Calculated properties

Q: What does r²SCAN give for the point defect Ti_Hf in MoSi2-type CuHf2 (I4/mmm) (1 in 18)?
A: The DOS within ~0.4 eV of EF is 0.554 states/eV per atom.

Q: What does HSE06@PBE give for the (100) face of cassiterite (SnO2) (11.9 Å film)?
A: The ionization energy is 9.30 eV.
As measured, SnO2 (rutile, P42/mnm) has an ionisation energy of 8.5 eV.

Q: What does GGA-PBE give for MgZnO2 (R3m)?
A: The calculated energy band gap is 1.71 eV.
In experiments on Mg0.5Zn0.5O (alloy), the band gap is 4.5 eV (film, metastable solid solution).

Task: estimate the PET-OMat-S+D3(BJ) (machine-learned potential) result for the zinc-blende GaP(110) surface (F-43m) (7.8 Å film).
Answer: surface energy σ 1.02 J/m²
In the lab, it shows a surface energy of 1.5 J/m² (single crystal, (110) face, indentation bend fracture).

Task: estimate the DFT-LDA result for a nanosheet of ordered Sn0.5Ge0.5S (Pmc21) (4 layers).
Answer: effective mass of electrons 0.55 m0

Q: What does GGA-PBEsol give for the neutral point defect V_Ti (site 1 of 2) in ordered Ba0.5Sr0.5TiO3 (R3m) (30-atom cell)?
A: The net spin magnetisation per cell is 3.999 Bohr magnetons and the highest spin magnetic moment among all atomic sites is 0.554 Bohr magnetons.

Task: estimate the PBE+D3(BJ) result for a sheet of HfVSe4 (C2/m) (2 layers).
Answer: magnetic moment per atom 0.19 μB per atom

Q: What does GGA-PBEsol give for AlB2N3 (P3m1)?
A: The ΔHf is -1.09 eV per atom.

Task: estimate the GGA-PBE result for C15 Co2Ta (Fd-3m).
Answer: a 6.721 Å
In experiments on Co2Ta (Fd-3m), a = 6.729 Å (β, f.c.c.).

Q: What does GGA-PBE give for a film, in (001) orientation, of Al4Cu (about 12 Å thick ({311} on the underlying cubic axes), with Sn for the outermost Al)?
A: The ⟨dNN⟩ is 2.701 Å, the height difference Δz between the highest and lowest atoms is 11.18 Å and the distance from a substituent to the closest unsubstituted atom of the slab is 2.886 Å.

Q: What does PBE0@PBE give for a sheet of AgSbBr4 (P2/m) (1 layer)?
A: The calculated smallest direct gap is 3.450 eV.

Q: What does MACE-MPA-0+D3(BJ) (machine-learned potential) give for the neutral point defect Te_S (next to 3 Mo) in ordered Mo0.5W0.5STe (P3m1) (24-atom cell, from the pure elements)?
A: The E_form is 0.94 eV.

Task: estimate the PET-OMat-S (machine-learned potential) result for NiFeO2 (P4/mmm).
Answer: V/N 10.0 Å3/atom

Task: estimate the GGA-PBE result for the Ga2CS(11-20) surface (R3m) (7.0 Å film).
Answer: surface energy σ 0.97 J/m²

Q: What does GGA-PBEsol give for the point defect Pd_Cu in L12 PtCu3 (1 in 24)?
A: The DOS within ~0.4 eV of EF is 0.447 states/eV per atom.

Task: estimate the PBE+D3(BJ) result for a nanosheet of Bi2Te3 (R-3m) (3 layers).
Answer: energy of cleavage 0.46 J/m²

Q: What does DFT-LDA give for the Ge4Si3C(010) surface (Cm) (9.4 Å film)?
A: The calculated smallest direct gap is 0.297 eV.

Task: estimate the PBE+D3(BJ) result for a sheet of BiSbSeTe2 (R3m) (1 layer) (remark: doubtful).
Answer: E_vac − E_CBM 4.31 eV

Task: estimate the DFT-LDA result for Bi substituting for Te in rock-salt PbTe (Fm-3m) (1 in 16) (remark: doubtful).
Answer: net spin magnetisation per cell 0.012 Bohr magnetons and highest spin magnetic moment among all atomic sites 0.006 Bohr magnetons

Task: estimate the GGA-PBEsol result for the (11-20) surface of CsCd4As3 (R-3m) (6.7 Å film).
Answer: surface energy σ 0.42 J/m²

Q: What does GGA-PBEsol give for CrWGe2Si2 (Amm2) (remark: doubtful)?
A: The DOS within ~0.2 eV of EF is 0.180 states/eV per atom.

Task: estimate the r2SCAN+D3(BJ)-ATM result for the (010) surface of SrCaZn4P4 (C2/m) (4.0 Å film).
Answer: E_vac − E_CBM 2.49 eV

Task: estimate the DFT-LDA result for zinc-blende AlP (F-43m).
Answer: Hill-averaged shear modulus GH 47.05 GPa, isotropic Young's modulus in the Voigt–Reuss–Hill (VRH) scheme 120.1 GPa, C11 131.8 GPa, C12 68.57 GPa, C44 61.41 GPa and isotropic Poisson ratio (VRH) 0.277

Task: estimate the GGA-PBEsol result for the MoNbSi4(100) surface (Cmmm) (4.6 Å film).
Answer: work function Φ 4.49 eV

Task: estimate the GGA-PBE result for NbVTaN3 (P3) (remark: doubtful: it includes the strain energy of another functional's geometry).
Answer: ΔHf -1.07 eV per atom

Q: What does RPBE+D3 give for a nanosheet of ordered In0.25Ga0.75Se (Cm) (1 layer) (remark: doubtful)?
A: The E_vac − E_CBM is 3.85 eV.

Task: estimate the SevenNet-l3i5 (machine-learned potential) result for the neutral point defect V_Hf in ordered Hf0.2Zr0.8 (P-6m2) (40-atom cell, Hf-rich).
Answer: E_form 1.27 eV

Q: What does HSE give for a sheet of CdF2?
A: The ionization energy is 10.32 eV.

Task: estimate the GGA-PBE result for Co3O4 (I41/amd) (remark: doubtful).
Answer: a 5.682 Å and unit-cell edge length c 8.029 Å

Task: estimate the PET-OMat-S (machine-learned potential) result for ordered NiGe0.5Si0.5 (P21/m).
Answer: bulk elastic modulus 146 GPa

Task: estimate the r2SCAN+rVV10 result for a sheet of GeSb2Te4 (R3m) (1 layer).
Answer: calculated energy band gap 0.54 eV

Q: What does HSE give for the (11-20) surface of ilmenite-type MgSnO3 (R-3) (7.9 Å film)?
A: The calculated smallest direct gap is 2.884 eV.